First-principles data

| Formula | Space group | Case | observed | Theory | Remark | Result |
|---|---|---|---|---|---|---|
| FePt3Si4 | R3 | on the lattice of FeCo3Si4 | - | GGA-PBEsol | - | electronic DOS in a window of about ±0.2 eV centered on the Fermi energy 0.317 states/eV per atom |
| TaVO5 | Pmn21 | -0.8% biaxial strain in the (010) plane | - | r2SCAN+D3(BJ) | - | calculated direct gap Eg,dir 2.289 eV |
| double perovskite barium yttrium niobate | - | -2% biaxial strain in the (111) plane | unstrained Ba2YNbO6 (Fm-3m): band gap 3.8 eV (powder, diffuse reflectance) | GGA-PBEsol | - | calculated Eg 2.98 eV |
| Ge1 N4 Si2 | No. 11 | -3% biaxial strain in the (001) plane | - | HSE06@PBE | - | calculated Eg 5.39 eV |
| Ge3Si3N8 | R3 | - | - | GGA-PBE | doubtful: it includes the strain energy of another functional's geometry | ΔEf -0.43 eV per atom |
| C3 Hf2 N3 Zr4 | No. 12 | - | - | GGA-PBE | - | average volume per atom 12.5 A^3/atom |
| Al1 In2 O6 Sc1 | No. 146 | -1.5% uniaxial strain along [0001] | - | GGA-PBEsol | - | average volume per atom 11.1 A^3/atom |
| O10 Sn3 Ti2 | No. 113 | - | - | rigid-ion Morse (force field) | - | K0 215 GPa |